Computed values

Compound; Symmetry; System; Functional; Remark; Result; lab value
cubic Rb₂SnBr₆; -; under an applied pressure of 3 GPa; GGA-PBEsol; -; atomic volume 29.0 Å^3/atom; -
RbGeBrI₂; Cm; +3.6% [001] uniaxial strain, lateral dimensions fixed; PBE+D3(BJ); -; hole eff. mass (directional harmonic avg.) 0.146 m_e; -
Ga₄TeSe₂S; P3m1; -4.5% (0001) biaxial strain; HSE; -; calculated energy band gap 0.67 eV; -
lonsdaleite Si; -; +0.5% (101̄0) biaxial strain; SCC-DFTB (tight binding); without LO-TO splitting; highest Γ-point phonon frequency 507 cm⁻¹; unstrained Si (4-layer polytype, P63/mmc): highest zone-centre phonon 516 cm⁻¹ (powder, Raman at room temperature)
AlBN₂; P3m1; under an applied pressure of 20 GPa; GGA-PBEsol; -; electron band mass 0.63 m_e; -
FeCo₇; Cmm2; uniaxial strain ε = +1% along [010]; EAM (force field); -; "strain energy 0.982 meV/atom; uniaxial stress (tension positive) 2.817 GPa"; -
α-MoB; -; -0.8% (001) biaxial strain; DFT-LDA; -; atomic volume 9.9 Å^3/atom; unstrained MoB (I41/amd): volume 10.23 Å³/atom (diffraction)
ordered Sb₂S₁.₅Se₁.₅; Pm; -; PET-MAD-S 1.6+D3(BJ) (machine-learned potential); -; E_f -0.33 eV atom⁻¹; -
NaFeO₂; R3̄m; uniaxial strain ε = +1.6% along [0001]; GGA-PBEsol; -; "N(E) within ~0.2 eV of EF 0.812 states/eV per atom; mean carrier speed at the Fermi energy 0.496 10⁵ m/s; DOS spin polarization near EF -100 %; largest atomic spin magnetic moment 0.939 Bohr magnetons"; unstrained NaFeO2 (β, Pna21): ordered moment 4.2 μB (for Fe, 290 K)
Sr₂HfTiO₆; I4/m; -; SevenNet-l3i5+D3(BJ) (machine-learned potential); without LO-TO splitting; highest Γ-point phonon frequency 815 cm⁻¹; -
RuCuAl₄; P4/nmm; +2% (001) biaxial strain; PET-OMat-S (machine-learned potential); -; atomic volume 16.8 Å^3/atom; -
Heusler VMn2Al; Fm-3m; -; r²SCAN; doubtful; magnetic moment 0.50 μ_B/atom; saturation moment per atom 0.455 μB (L2_1)
double perovskite Cs₂AgInF₆; -; uniaxial strain ε = +1.5% along [001]; HSE06@PBE; -; calculated minimum direct band gap 4.001 eV; -
FePS₃; C2/m; -; HSE; "not the ground state; doubtful: the step to a band edge, which was taken from another method's bands, may not hold here"; calculated energy band gap 2.67 eV; -
ordered Si₀.₅Ge₀.₅; Pmna; under +4.5% shear between [100] and [010]; MACE-MPA-0 (machine-learned potential); -; "strain energy 4.306 meV/atom; shear stress σs 1.410 GPa"; -
rocksalt HfB; Fm3̄m; -; DFT-LDA; -; atomic volume 13.5 Å^3/atom; -
GeC; P6₃/mmc; under an applied pressure of 2 GPa; DFT-LDA; without LO-TO splitting; highest Γ-point phonon frequency 905 cm⁻¹; -
InGaAsSb; P3m1; -; GGA-PBE; -; E_f -0.12 eV atom⁻¹; -
rutile VO₂; -; -; r²SCAN; -; atomic volume 9.7 Å^3/atom; volume 9.77 Å³/atom (diffraction)
Ru₃WO₈; R3̄; +0.8% (0001) biaxial strain; GGA-PBEsol; -; relative change in the (0001) interplanar spacing -0.795 %; -
ordered In₀.₈Al₀.₂P; Imm2; ε_biax = -2.4% in the (100) plane, all other strains zero; rVV10; -; electron band mass 0.09 m_e; -
WVO4; P21/c; +1.6% biaxial strain in the (010) plane; PET-OMat-S (machine-learned potential); -; atomic volume 11.7 Å^3/atom; -
VSiC₂; P6₃mc; -; GGA-PBEsol; -; atomic volume 10.9 Å^3/atom; -
FePt2Ni; P3m1; -; GGA-PBEsol; -; magnetic moment 0.97 μ_B/atom; -
RbScRu2O6; P4/mmm; -; SevenNet-l3i5 (machine-learned potential); -; atomic volume 12.0 Å^3/atom; -
NiAs-type TiSb; -; -; GGA-PBE; -; N(E) within ~0.2 eV of EF 0.879 states/eV per atom; -
ordered Mg₀.₅Zn₀.₅O; P4̄m2; +0.75% (001) biaxial strain; HSE06@PBE; -; calculated energy band gap 3.59 eV; Mg0.5Zn0.5O (alloy): band gap 4.5 eV (film)
Hf₆FeTeS; P6̄; -; PET-OMat-S (machine-learned potential); -; "C44 71.21 GPa; ν (Hill average) 0.304; longitudinal wave velocity of the polycrystalline aggregate 3.918 km s⁻¹; transverse elastic wave velocity in the polycrystal 2.080 km s⁻¹; θD from the mean sound velocity 258.2 K"; -
NiS; P4₂/m; -; GGA-PBE; -; "ρ_calc 5.134 g/cm³; average nearest-neighbour interatomic distance 2.199 Å; cell parameter a 6.111 Å; c lattice constant 6.288 Å; average of the 4 shortest interatomic distances from the Ni site 2.219 Å"; NiS (rhombohedral, R3m): density 5.5 g/cm³
LiBiO₃; C2/m; -; GGA-PBEsol; -; atomic volume 13.6 Å^3/atom; -
SnSi₃C₂Ge₂; Pmm2; -; MACE-MPA-0 (machine-learned potential); doubtful: it relaxed to a cell whose proportions differ from the given one's by over 8%; K0 88 GPa; -
Al4SbAs3; P-43m; -; GGA-PBE; -; "ρ_calc 3.755 g/cm³; average nearest-neighbour interatomic distance 2.523 Å; cell parameter a 5.858 Å; average of the 4 shortest interatomic distances from the Al site 2.538 Å"; -